In the lab, Al2Se3 (Cc) shows a band gap of 3.1 eV (α, monoclinic). aluminum selenide [Cc] was studied in HSE, where its calculated electronic band gap equals 2.90 eV.

Within r²SCAN, Na2IrF6 [P-31m] is found to have a calculated electronic band gap of 0.59 eV.

ordered Mg0.5Cd0.5Te0.75Se0.25 [Cmm2] was studied in HSE, where its calculated electronic band gap equals 2.20 eV.

AsSe2 [P21] was studied in r2SCAN+rVV10, where its calculated electronic band gap equals 0.90 eV.

CdI2-type magnesium iodide was studied in HSE, where its calculated electronic band gap equals 4.46 eV.

Within HSE, Rb4HgS3 [Cc] is found to have a calculated electronic band gap of 2.73 eV.

Within G0W0 with spin-orbit coupling, ordered Mg0.5Cd0.5SnAs2 [I-4] is found to have a calculated electronic band gap of 0.82 eV.

In experiments on BaIn2Sb4 (Pnma), the band gap is 0.1 eV (approximate). BaIn2Sb4 [Pnma] was studied in HSE, where its calculated electronic band gap equals 0.56 eV.

Within r²SCAN, Sc3Sb2S [P-3m1] is found to have a calculated electronic band gap of 0.00 eV.

Within HSE, PbAl2O(BO3)2 [R32] is found to have a calculated electronic band gap of 5.89 eV.

In experiments on CaMgSi (Pnma), the band gap is 0.26 eV (photoemission). Within HSE, CaMgSi [Pnma] is found to have a calculated electronic band gap of 0.29 eV.

Within r2SCAN+rVV10, C2S7Cl6 [P-1] is found to have a calculated electronic band gap of 3.01 eV.